Simulation summary

1. rock-salt titanium carbide: r2SCAN unit-cell edge length a 4.333 Å, ρ 4.889 g cm⁻³, average nearest-neighbor distance 2.167 Å, minimum first-shell coordination distance d_min of Ti 2.167 Å, distance from Ti to its farthest first-shell neighbor 2.167 Å; vs experiment: a = 4.32 Å, density 4.9 g/cm³ (fibre)
2. Mg3ZnSe4 (R-3m): rev-vdW-DF2 E_form -1.01 eV atom⁻¹
3. WTiO₄ (Cmmm, orthorhombic): CHGNet 0.3.0 (machine-learned potential) (remark: doubtful: it relaxed to a cell whose proportions differ from the given one's by over 8%) wavenumber of the lowest-lying optical phonon at the Brillouin zone centre (negative if imaginary) -185.8 cm-1
4. HfSi₃N₄ (P4/mmm, tetragonal): SevenNet-l3i5 (machine-learned potential) (remark: doubtful: it relaxed to a cell whose proportions differ from the given one's by over 8%) E_form -0.25 eV atom⁻¹
5. Ga2Al2PSb3 (Pm): PBE volume 28.0 Å3/atom
6. BiScO3 (Pm-3m), at 5 GPa: r2SCAN volume 12.8 Å3/atom; vs experiment: BiScO3 (C2) at ambient pressure: volume 13.73 Å³/atom (diffraction)
7. Cd₂AsCl (P3m1, trigonal), -1.2% (0001) biaxial strain: PBE wavenumber of the lowest-lying optical phonon at the Brillouin zone centre (negative if imaginary) 28.98 cm-1
8. Mn₂InSb (P-6m2, hexagonal): PBE DOS near E_F (about ±0.4 eV) 0.707 states/eV per atom, DOS spin polarization near E_F -16.61 %, largest local spin magnetic moment μ_spin 2.364 μB
9. TiMoAl₄ (Amm2, orthorhombic), +2% (010) biaxial strain: PBEsol volume 15.5 Å3/atom
10. TiCoNiSi₆ (P3m1, trigonal), +2% strain along [11-20], no Poisson relaxation: PBE DOS near E_F (about ±0.2 eV) 0.275 states/eV per atom, E_strain 3.741 meV per atom, tension-positive uniaxial stress 4.385 GPa
11. CaVAsO₆ (Cm, monoclinic): PBEsol (remark: doubtful) electron effective mass m* 4.41 m0
12. IrCuAl₄ (I422, tetragonal): r2SCAN DOS near E_F (about ±0.2 eV) 0.344 states/eV per atom